DFT results

In the lab, Ag2Te (P21/c) shows a formation enthalpy of -37.2 kJ/mol (298 K). At the r²SCAN+rVV10 level, β-disilver telluride (P2_1/c, monoclinic) shows an energy of formation of -0.08 eV/atom.
According to HSE06, BaMnO3 (P63mc) (on the r2SCAN structure) (remark: on the structure from r²SCAN) has an electronic permittivity of 4.54.
Measurements on NbYbSr2O6 (P21/c) find a = 5.79, b = 5.817 Å (295 K, neutron powder diffraction, on the paper's own axes). At the r²SCAN+rVV10 level, double perovskite NbYbSr2O6 shows a lattice constant a of 5.772 Å, a lattice constant b of 5.814 Å, a lattice constant c of 9.983 Å and a cell angle β of 125.11 degrees.
In the lab, KH (Fm-3m) shows a formation enthalpy of -14.5 kcal/mol (rock-salt, 298 K). At the MACE-MPA-0 (a learned potential that was trained on PBE), at its own relaxed structure and not DFT's level, KH (Fm-3m) shows an energy of formation of -0.20 eV/atom.
In experiments on Ni13Nd3B2 (P6/mmm), the Debye temperature is 285.9 K (calorimetric). At the r²SCANh level, hexagonal Ni13Nd3B2 (P6/mmm, hexagonal) (remark: perhaps far from converged in the k-mesh) shows a Debye temperature of 408 K.
In the lab, Mo (Im-3m) shows a C44 of 109.2 GPa (bcc, 298 K). According to PBE+D3, Mo (Im-3m) has an elastic constant C33 of 496 GPa, an elastic constant C44 of 111 GPa and an elastic constant C66 of 111 GPa.
In the lab, SiC (F-43m) shows a highest zone-centre phonon of 797.5 cm⁻¹ (3C (zinc blende), 292 K, FTIR reflectance). At the MS2 level, 3C-carborundum (F-43m, cubic) (remark: without LO-TO splitting) shows a top optical phonon of 811 cm-1.
At the HSE06+D3 level, CeB4 (P4/mbm) shows an energy of formation of -0.69 eV/atom.